| Formula | Symmetry | System | Functional | Remark | Result | expt. |
|---|---|---|---|---|---|---|
| tetragonal Sr2ZnTe2F2 | P-4m2, #115 | (100) in-plane biaxial strain of +3.6% | HSE06 | - | calculated E_g 2.1 eV | - |
| Y2Au2SO3 | Pm | - | r2SCAN | - | volume 18 Å3/atom | - |
| monoclinic GeO2 | C2, #5 | - | r2SCAN | - | one-third of the trace of the high-frequency dielectric tensor 2.606; long-wavelength refractive index n_∞ averaged over polarisation directions 1.614 | GeO2 (P42/mnm): electronic permittivity 4.1 (in the basal plane); GeO2 (amorphous): refractive index 1.607 (at 589 nm) |
| rhombohedral PtTe | R-3m, #166 | - | r2SCAN+rVV10 | without LO-TO splitting | top zone-centre optical mode 179 1/cm | PtTe (R-3m): highest zone-centre phonon 185.1 cm⁻¹ (film, Raman) |
| hexagonal TiPdSi | P63mc, #186 | - | PBEsol | without LO-TO splitting | top zone-centre optical mode 345 1/cm | - |
| monoclinic Sr5CaAg4Hg2 | C2/m, #12 | - | PBEsol | - | lowest Γ-point phonon frequency excluding acoustic modes (imaginary reported as negative) 28.08 1/cm | - |
| Sc4InAl | P-6m2 | - | PET-MAD-S 1.6 (machine-learned potential) | - | volume 22 Å3/atom | - |
| tetragonal NaInCl4 | I-4, #82 | - | LMBJ | - | average electron effective mass 1.34 m_0 | - |
| ThSi2-type YSi2 | I41/amd | +1% biaxial strain in the (001) plane | PET-OMat-S (machine-learned potential) | - | volume 19 Å3/atom | unstrained YSi2 (P6/mmm): volume 17.53 Å³/atom (diffraction) |
| rhombohedral Sr2LiO2Br | R-3m, #166 | - | PBEsol | - | ε(0) 7 | - |
| VRh | P4/mmm | - | r2SCAN | - | DOS within ~0.2 eV of E_F 1.040 states/eV per atom; Fermi velocity averaged over the Fermi surface 4.538 10⁵ m/s | - |
| lithium niobite (LiNbO2) | - | (10-10) in-plane biaxial strain of -1% | PBEsol | - | calculated minimum direct band gap 1.573 eV | - |
| rhombohedral RbTlO | R3m, #160 | - | HSE06 | - | incompressibility 25 GPa | - |
| triclinic PdO2F2 | P-1, #2 | - | GW (G0W0 from r2SCAN) | - | calculated minimum direct band gap 2.456 eV | - |
| triclinic C2INO | P-1, #2 | under 4 GPa | HSE06+D3 | without LO-TO splitting | top zone-centre optical mode 2373 1/cm | - |
| TiMoS3Se | P3m1 | - | r2SCAN+D3(BJ) | - | length of lattice vector a 3.280 Å; c lattice constant 12.29 Å; density 4.625 g/cm³; average nearest-neighbor distance 2.435 Å; shortest Ti nearest-neighbour distance 2.416 Å; maximum first-shell bond length around titanium 2.422 Å | - |
| Ba3GeS2O3 | R3m | - | r2SCAN | - | density 4.535 g/cm³; average nearest-neighbor distance 2.261 Å; length of lattice vector a 8.327 Å; c lattice constant 10.91 Å; average nearest-neighbor distance for oxygen atoms 1.776 Å; average nearest-neighbor distance for sulfur atoms 2.614 Å | - |
| hexagonal HfTiCu4Al2 | P-6m2, #187 | - | BLYP | - | DOS within ~0.2 eV of E_F 0.399 states/eV per atom | - |
| tetragonal ordered BaSe0.75Te0.25 | I4/mmm, #139 | uniaxially strained by +0.5% along [110] | PBEsol | - | lowest Γ-point phonon frequency excluding acoustic modes (imaginary reported as negative) 46.69 1/cm; one-third of the trace of the high-frequency dielectric tensor 5.700; long-wavelength refractive index n_∞ averaged over polarisation directions 2.388 | - |
| tetragonal GePtO4 | I41md, #109 | - | r2SCAN | - | average electron effective mass 0.46 m_0 | - |
| monoclinic AuBS2 | P21, #4 | same cell size and shape as AgBS2 | evGW0@PBEsol | - | calculated E_g 1.5 eV | - |
| ZrPdAl | P63/mmc | on the lattice of ZrNiAl | SCAN+rVV10 | - | DOS within ~0.2 eV of E_F 0.390 states/eV per atom | - |
| tetragonal LaNbO4 | I41/a, #88 | - | r2SCAN | - | volume 14 Å3/atom | LaNbO4 (C2/c): volume 13.95 Å³/atom (diffraction) |
| hexagonal TiNi2Si | P63/mmc, #194 | - | r2SCAN | - | DOS within ~0.2 eV of E_F 0.650 states/eV per atom | - |
| tetragonal AgLa2Y | I-4m2, #119 | - | HSE06 | - | ΔE_f 0.1 eV/atom | - |
| CdN2 | P6/mmm | - | LDA | - | DOS within ~0.2 eV of E_F 0.265 states/eV per atom; Fermi velocity averaged over the Fermi surface 3.549 10⁵ m/s | - |
| monoclinic Pb2CdS2Se | Cm, #8 | - | mBEEF | - | ΔE_f -0.6 eV/atom | - |
| trigonal KNaSbH | P3m1, #156 | - | HSE06 | - | ΔE_f -0.3 eV/atom | - |
| Ga5P3Sb2 | I-4m2 | - | r2SCAN | - | volume 23 Å3/atom | - |
| B2 CoGa | - | uniaxially strained by +2% along [001] | HSE06 | - | volume 12 Å3/atom | unstrained CoGa (Pm-3m): volume 11.98 Å³/atom (diffraction) |
| MgCd2Sn | P4/mmm | - | LDA | - | DOS within ~0.2 eV of E_F 0.389 states/eV per atom | - |
| triclinic LaY3Ag4Te8 | P1, #1 | - | r2SCAN | - | directionally averaged hole effective mass (harmonic mean) 0.446 m_0; highest Γ-point phonon frequency of the simulation cell 182.3 1/cm; ΔH_mix relative to YAgTe2 (P212121) and LaAgTe2 (P212121) 3.283 meV atom⁻¹ | - |